Simulation summary

Crystal, Space group, System, Functional, Volume per atom [Å³/atom], measured
hcp Ru, P6₃/mmc, under biaxial strain of +2.25% in the (10-10) plane, GFN1-xTB (tight binding), 14.5, unstrained Ru (P63/mmc): volume 13.57 Å³/atom (diffraction)
Sc₂Ge₃Te₆, R3m, under biaxial strain of +1% in the (0001) plane, DFT-LDA, 27.1, -